Mg2ScGa3O8 (Cm), under biaxial strain of +1.5% in the (001) plane
functional: LDA
electron band mass: 0.29 m₀

Pb4TiRuTa2O12 (I4/mmm)
functional: PBE+U
density of electronic states g(E) within roughly 0.4 eV on either side of the Fermi level: 0.086 states/eV per atom

ZrSnS4 (P-3m1)
functional: r²SCAN+D3(BJ)
enthalpy of formation: -1.22 eV/atom

MnFe2Ni3 (P2/m), under biaxial strain of +2% in the (001) plane
functional: MEAM (force field)
strain-induced change in total energy: 8.075 meV per atom
mean in-plane normal stress in the tension-positive convention: 5.361 GPa

Hf5CN4 (R-3m)
functional: PET-MAD-S 1.6 (machine-learned potential)
G_VRH: 142.2 GPa
Hill Young's modulus E_H: 352.2 GPa
elastic constant C11: 405.1 GPa
elastic constant C12: 117.5 GPa
elastic constant C13: 152.8 GPa
elastic constant C33: 364.1 GPa

Pb3SiS8 (R-3m), under biaxial strain of +1.6% in the (0001) plane
functional: PET-MAD-S 1.6 (machine-learned potential)
strain-induced change in total energy: 2.419 meV per atom
mean in-plane normal stress in the tension-positive convention: 0.977 GPa

ordered Sn0.2Si0.8C (R3m)
functional: revPBE+D3(BJ)
remark: doubtful: it includes the strain energy of another functional's geometry
enthalpy of formation: -0.03 eV/atom

ordered Zr0.5Ti0.5Si (Pmn21), -3% strain applied along the [010] axis
functional: r2SCAN
lattice parameter a: 3.758 angstrom
length of lattice vector b: 6.552 angstrom
lattice constant c: 5.199 angstrom
theoretical density: 5.066 g cm⁻³
mean NN distance: 2.537 angstrom
minimum first-shell distance around Ti: 2.569 angstrom

rock-salt YP (Fm-3m)
functional: PBE
density of electronic states g(E) within roughly 0.2 eV on either side of the Fermi level: 0.106 states/eV per atom
G_VRH: 59.16 GPa
Hill Young's modulus E_H: 144.3 GPa
elastic constant C11: 199.9 GPa
elastic constant C12: 28.55 GPa
elastic constant C44: 45.98 GPa

lithium niobate (C2/c)
functional: MACE-MPA-0 (machine-learned potential)
mean atomic volume: 12.6 A^3/atom
measured: LiNbO3 (R3c): volume 10.55 Å³/atom (diffraction)

Sr2IrVO6 (I4/m)
functional: revTPSS
remark: doubtful: the gap is so narrow that the bands may be inverted
harmonic average of the effective mass of holes over crystal directions: 1.756 m₀

ordered Hf0.75Zr0.25Se2 (Amm2), under biaxial strain of -1% in the (001) plane
functional: AM05
remark: doubtful: the gap is so narrow that the bands may be crossed or inverted
calculated smallest direct gap: 0.163 eV

delafossite copper aluminum oxide (R-3m)
functional: PBEsol
electron band mass: 0.68 m₀

HfZrS2Se2 (Pm)
functional: r²SCAN+rVV10
calculated E_gap: 0.92 eV

chromium monocarbide (P-6m2), using the WC cell parameters
functional: PBEsol
mean NN distance: 2.193 angstrom
Cr-site bond length averaged over the 6 nearest neighbours: 2.193 angstrom

NbP (I41md)
functional: PBEsol
mean atomic volume: 15.5 A^3/atom

hexagonal La2O3 (P-3m1), +1.5% biaxial strain in the (0001) plane
functional: PBEsol
lattice parameter a: 3.963 angstrom
lattice constant c: 5.918 angstrom
theoretical density: 6.721 g cm⁻³
mean NN distance: 2.440 angstrom
minimum first-shell distance around La: 2.374 angstrom
first-shell La bond distance (max.): 2.707 angstrom
measured: unstrained La2O3 (P-3m1): a = 3.93, c = 6.139 Å (powder X-ray diffraction); unstrained La2O3 (hexagonal, P-3m1): density 6.51 g/cm³ (X-ray)

TaW3Mo3 (Cm), -0.5% biaxial strain in the (001) plane
functional: EAM (force field)
mean atomic volume: 16.0 A^3/atom

ZrVN2 (P-3m1), under biaxial strain of -4.5% in the (0001) plane
functional: RPBE
minimum optical phonon frequency ω_min at the Γ point (imaginary modes negative): 181.8 cm^-1

silver (Fm-3m)
functional: PBE
mean atomic volume: 18.0 A^3/atom
measured: volume 17.06 Å³/atom (diffraction)

GaAlAsP (Cm), -1.5% uniaxial strain along [100]
functional: r2SCAN
harmonic average of the effective mass of holes over crystal directions: 0.254 m₀
strain-induced change in total energy: 1.998 meV per atom
longitudinal stress in uniaxial tension (+) or compression (−): -1.971 GPa

Mn3Ni9Ga4 (P4/mmm), under biaxial strain of -1.6% in the (001) plane
functional: PET-OMat-S (machine-learned potential)
mean atomic volume: 11.8 A^3/atom

GeSn3S5Se3 (Pm)
functional: PET-MAD-S 1.6+D3(BJ) (machine-learned potential)
mean atomic volume: 23.2 A^3/atom

WTiP2Cl2 (P-6m2)
functional: rev-vdW-DF2
mean atomic volume: 17.3 A^3/atom